Computed values

Crystal, Space group, System, lab value, Method, Remark, Result
cubic NbV4Ir, "F-43m, no. 216", using the NbV4Co cell parameters, -, DFT-r2SCAN, -, DOS near E_F (about ±0.2 eV) 1.222 states/eV per atom
monoclinic HfSnS3Se, "Pm, no. 6", -, -, r²SCAN+D3(BJ), -, bulk elastic modulus 35 GPa
orthorhombic Bi2SbS4, "Imma, no. 74", -, -, DFT-r2SCAN, -, calculated energy band gap 0.0 eV
K2MnF5, P4/mmm, -, -, LDA+U, not the ground state, maximum spin magnetic moment on a single atom 3.730 μ_B
orthorhombic CoFeBi2O8, "Cmmm, no. 65", -, -, optPBE-vdW, doubtful: the result may owe much to the strain of another method's geometry, magnetic moment 0.4 μ_B/atom
monoclinic CF4, "C2/c, no. 15", -, -, HSE06+D3(BJ), -, "calculated direct gap E_g,dir 11.65 eV"
triclinic Si2S3Se, "P-1, no. 2", ordered P-1 structure with 0% unlike-atom pairs, -, HSE06+D3, -, total energy with respect to the Cm-ordered phase -1.436 meV/atom
cubic CoGe, "F-43m, no. 216", -, "CoGe (P213): band gap = 0 eV (metallic, no gap)", HSE12s, -, calculated energy band gap 0.0 eV
tetragonal HfScIr2, "P42/mmc, no. 131", uniaxial strain ε = +3.6% along [100], -, r²SCAN+SOC, "doubtful: the cells may differ in a second way, such as a distortion that only some of them made, so their differences needn't come from the stated change", DOS near E_F (about ±0.4 eV) 0.523 states/eV per atom
tetragonal Sc4SbTe2Se, "I4/mmm, no. 139", -, -, MACE-MPA-0 (machine-learned potential), -, VRH shear modulus G 34.88 GPa; Young's modulus E in the Hill approximation 88.57 GPa; elastic tensor component C11 153.1 GPa; elastic tensor component C12 15.05 GPa; elastic tensor component C13 21.49 GPa; elastic tensor component C33 154.3 GPa
tetragonal Mn2CoGe, "P4/mmm, no. 123", (001)-plane biaxial strain: +3%, -, BEEF-vdW, -, "atomic orbital magnetic moment (most magnetic element) 0.022 μ_B; E_strain 9.952 meV/atom; average in-plane normal stress (+ tensile, − compressive) 3.599 GPa"
tetragonal MgCd3Te4, "I-42m, no. 121", (110)-plane biaxial strain: -1.5%, -, DFT-HSE06, -, calculated energy band gap 1.9 eV
CdCrRh4Ga2, P4/mmm, -, -, r²SCAN+rVV10, "doubtful: the average over energy may be far from the value at the Fermi level itself, and can even change the other way", DOS near E_F (about ±0.4 eV) 0.423 states/eV per atom
rhombohedral Sr2AgO2Cl, "R-3m, no. 166", -, -, SevenNet-l3i5+D3(BJ) (machine-learned potential), without LO-TO splitting, maximum zone-center phonon frequency (no LO-TO splitting) 515 cm^-1
orthorhombic SbNO2F6, "Cmmm, no. 65", at 4 GPa, -, HSE06+BSE, -, electron–hole binding energy of the lowest direct excitonic state 3.135 eV; lowest optically allowed excitonic transition energy 4.681 eV; spectral reflectance at 589 nm 5.081 %; index of refraction n for 589 nm light 1.582
CoPtSi, P4/nmm, -1.5% uniaxial strain along [001], -, PET-OMat-S (machine-learned potential), -, "E_strain 2.173 meV/atom; σ (uniaxial, tension positive) -3.713 GPa"
Ti5W4Ir, P4/mmm, -, -, DFT-PBEsol, -, DOS near E_F (about ±0.2 eV) 1.218 states/eV per atom; VRH shear modulus G 58.56 GPa; Young's modulus E in the Hill approximation 161.0 GPa; elastic tensor component C11 277.4 GPa; elastic tensor component C12 195.8 GPa; elastic tensor component C13 170.8 GPa
cubic SrNbF6, "Fm-3m, no. 225", -, -, DFT-PBEsol, -, VRH shear modulus G 18.81 GPa; Young's modulus E in the Hill approximation 50.36 GPa; elastic tensor component C11 137.6 GPa; elastic tensor component C12 9.33 GPa; elastic tensor component C44 5.50 GPa; Poisson's ratio from the Hill-averaged bulk and shear moduli 0.339
tetragonal Zr2VAg, "P4/mmm, no. 123", -, -, DFT-r2SCAN, -, mean atomic volume 19 Å³ per atom
rhombohedral In3GaSe3S, "R3m, no. 160", strained +2.4% in shear between [11-20] and [0001], -, vdW-DF2, -, hole effective mass (harmonic mean over directions) 0.135 mₑ
cubic RhSn, "P213, no. 198", -, -, DFT-PBEsol, -, DOS near E_F (about ±0.2 eV) 0.285 states/eV per atom
monoclinic Ba2LaTaO6, "C2/m, no. 12", uniaxial strain ε = -0.5% along [100], -, DFT-PBEsol, -, "E_strain 0.229 meV/atom; σ (uniaxial, tension positive) -0.795 GPa"
trigonal WMo3S2Se6, "P3m1, no. 156", -, -, DFT-HSE06, -, "calculated direct gap E_g,dir 1.370 eV"
Ge3SeTe2, I4/mmm, -, -, DFT (LDA), -, median energy of optical excitations 1.244 eV